Computed values

Experiment gives Mn2O3 (Pbca) an ordered moment of 3.3 μB (for Mn, 2 K, neutron powder diffraction). r2SCAN+U+rVV10 predicts that Mn2O3 [Fdd2] has a max. atomic moment of 3.36 μB, a J_s of 1.87 T and an energetic preference for ferromagnetism over the lowest-lying alternative ordering of 11.1 meV per magnetic atom.

r2SCAN+rVV10 predicts that NaGdBr4 [P-1] (remark: the magnetic order is undecided) has a max. atomic moment of 6.97 μB, a J_s of 0.46 T and an energetic preference for ferromagnetism over the lowest-lying alternative ordering of 0.0 meV per magnetic atom.

GGA-PBE gives TaCrEu₂O₆ [P2₁/c] a max. atomic moment of 6.56 μB, a J_s of 1.04 T, a Fermi-level spin polarization magnitude of 100 % and an energetic preference for ferromagnetism over the lowest-lying alternative ordering of -65 meV per magnetic atom.

r2SCAN+rVV10 predicts that CoK₂I₄ [P2₁/m] has a max. atomic moment of 2.45 μB, a J_s of 0.00 T and an energetic preference for ferromagnetism over the lowest-lying alternative ordering of -5 meV per magnetic atom.

r2SCAN meta-GGA predicts that AlMn₃Mo₂ [P6₃/mmc] (remark: the magnetic order is undecided) has a max. atomic moment of 2.78 μB, a J_s of 0.00 T, a Fermi-level spin polarization magnitude of 0.0 % and an energetic preference for ferromagnetism over the lowest-lying alternative ordering of -182 meV per magnetic atom.

r2SCAN meta-GGA gives Au₂GdCa [Fm-3m] a max. atomic moment of 7.14 μB, a J_s of 0.00 T, a Fermi-level spin polarization magnitude of 0.0 % and an energetic preference for ferromagnetism over the lowest-lying alternative ordering of -12 meV per magnetic atom.

r2SCAN+U gives V5O8 [P-1] a max. atomic moment of 1.49 μB, a J_s of 0.79 T and an energetic preference for ferromagnetism over the lowest-lying alternative ordering of 9 meV per magnetic atom.

When SnFe3 (P63/mmc) is measured, the ordered moment is 2.2 μB (for Fe, saturation magnetisation) and the saturation magnetisation is 1.48 T (300 K). r2SCAN meta-GGA gives hexagonal SnFe₃ a max. atomic moment of 2.78 μB, a J_s of 1.64 T, a Fermi-level spin polarization magnitude of 33 % and an energetic preference for ferromagnetism over the lowest-lying alternative ordering of 49 meV per magnetic atom.

r2SCAN+U predicts that Ag2CrF6 [P42/mnm] has a max. atomic moment of 2.26 μB, a J_s of 0.18 T, a Fermi-level spin polarization magnitude of 100 % and an energetic preference for ferromagnetism over the lowest-lying alternative ordering of 34.1 meV per magnetic atom.

r2SCAN meta-GGA predicts that IrGdSi [Pnma] (remark: the magnetic order is undecided) has a max. atomic moment of 7.08 μB, a J_s of 1.54 T, a Fermi-level spin polarization magnitude of 13 % and an energetic preference for ferromagnetism over the lowest-lying alternative ordering of 1 meV per magnetic atom.

r2SCAN meta-GGA predicts that MnIn2GaO6 [P-6m2] has a max. atomic moment of 3.07 μB, a Fermi-level spin polarization magnitude of 0.0 % and an energetic preference for ferromagnetism over the lowest-lying alternative ordering of -72.9 meV per magnetic atom.

r2SCAN meta-GGA gives CuCaKF₆ [R-3m] a max. atomic moment of 1.24 μB, a J_s of 0.00 T and an energetic preference for ferromagnetism over the lowest-lying alternative ordering of -4 meV per magnetic atom.

As measured, MnRbSb (P4/nmm) has an ordered moment of 4.22 μB (powder, for Mn, 9.9 K, neutron diffraction). r2SCAN+rVV10 gives MnRbSb [P4/nmm] a max. atomic moment of 4.28 μB, a J_s of 0.00 T and an energetic preference for ferromagnetism over the lowest-lying alternative ordering of -258 meV per magnetic atom.

r2SCAN+U gives MnFeO₅As [C2/c] a max. atomic moment of 4.22 μB, a J_s of 0.00 T and an energetic preference for ferromagnetism over the lowest-lying alternative ordering of -89.8 meV per magnetic atom.

r2SCAN meta-GGA gives Heusler TiFe₂Sb a max. atomic moment of 1.72 μB, a J_s of 0.00 T and a Fermi-level spin polarization magnitude of 0.0 %.

r2SCAN meta-GGA gives Ti₃Te [Fm-3m] a max. atomic moment of 1.30 μB, a J_s of 0.00 T, a Fermi-level spin polarization magnitude of 0.0 % and an energetic preference for ferromagnetism over the lowest-lying alternative ordering of -179 meV per magnetic atom.